Measurements on GaN (P63mc) find a bulk modulus of 188 GPa (hexagonal). Within PET-OMAD-S (machine-learned potential), GaN is found to have a bulk modulus of 182 GPa.
Within PET-OMAD-S (machine-learned potential), Sr2RuH6 (Fm-3m) is found to have a bulk modulus of 48 GPa.
MgCd2Zn2Te5 (R3m, rhombohedral) was studied in PET-OMat-S (machine-learned potential), where its bulk modulus equals 36 GPa.
Within PET-OMat-S (machine-learned potential), ZrSi5N8 (F-43m, cubic) is found to have a bulk modulus of 269 GPa.
Within SevenNet-l3i5 (machine-learned potential), RbCd2BO3Cl2 (R32, rhombohedral) is found to have a bulk modulus of 20 GPa.
Within PET-OMAD-S (machine-learned potential), Na2Li2SrP2 (R-3m, rhombohedral) is found to have a bulk modulus of 35 GPa.
Within rVV10, MgMoO4 (C2/c) is found to have a bulk modulus of 59 GPa.
Ta3AgAu2 (C2/m, monoclinic) was studied in r2SCAN, where its bulk modulus equals 199 GPa.
Zr3In2Zn (P4/mmm, tetragonal) was studied in PET-OMat-S (machine-learned potential), where its bulk modulus equals 93 GPa.
Experimentally, C (Fd-3m) has a bulk modulus of 443 GPa (diamond, 298 K). Within AFQMC, C (Fd-3m, cubic) is found to have a bulk modulus of 453 GPa.
HfPdZn4 (P4/mmm, tetragonal) was studied in PBEsol, where its bulk modulus equals 123 GPa.
Within PBEsol, Ba2HgS2Br2 (C2/m) is found to have a bulk modulus of 13 GPa.
Mg3P2 (P-3m1, trigonal) was studied in BEEF-vdW, where its bulk modulus equals 61 GPa.
LaSbO4 (C2/c, monoclinic) was studied in PET-OMat-S+D3(BJ) (machine-learned potential) (remark: doubtful), where its bulk modulus equals 115 GPa.
BaSe3 (Cmcm, orthorhombic) was studied in rev-vdW-DF2, where its bulk modulus equals 21 GPa.
Within PBEsol, Li2HgSiSe2Te2 (Fmm2) is found to have a bulk modulus of 32 GPa.
Within PBEsol, AgBiO3 (C2/m, monoclinic) is found to have a bulk modulus of 81 GPa.
Cd5SeTe4 (R-3m) was studied in PBEsol, where its bulk modulus equals 59 GPa.
Ge2S3 (R-3) was studied in rVV10, where its bulk modulus equals 40 GPa.
Within PBEsol, PtNi2Co3 (P4/mmm, tetragonal) is found to have a bulk modulus of 239 GPa.
SrGaN (P4/nmm, tetragonal) was studied in HSE06, where its bulk modulus equals 64 GPa.
Within PBEsol, Y4Au3Zn (P4/mmm, tetragonal) is found to have a bulk modulus of 87 GPa.
ZrTa2Mo (P4/mmm, tetragonal) was studied in PET-OMat-S (machine-learned potential), where its bulk modulus equals 151 GPa.
ZrPtAg (I4mm) was studied in MACE-MPA-0 (machine-learned potential), where its bulk modulus equals 143 GPa.
Within PET-OMat-S (machine-learned potential), Ir2P2TeS (P21, monoclinic) is found to have a bulk modulus of 164 GPa.
Within SevenNet-l3i5+D3(BJ) (machine-learned potential), BaPtAs2O8 (C2/m, monoclinic) is found to have a bulk modulus of 59 GPa.
Within PBEsol, NbCoRuSi2 (I-4m2, tetragonal) is found to have a bulk modulus of 219 GPa.
Measurements on CuInS2 (I-42d) find a bulk modulus of 75 GPa. CuAu-ordered CuInS2 was studied in PET-MAD-S 1.6+D3(BJ) (machine-learned potential), where its bulk modulus equals 74 GPa.
Within PBEsol, V2CuGa (Pmmm, orthorhombic) is found to have a bulk modulus of 178 GPa.
Within PBEsol, Cd2SnSiP4 (I-4) is found to have a bulk modulus of 73 GPa.
HfRuCuSi2 (I-4m2, tetragonal) was studied in MACE-MPA-0 (machine-learned potential), where its bulk modulus equals 185 GPa.
Within PBEsol, LiMg2Hf3Ir6 (Immm) is found to have a bulk modulus of 198 GPa.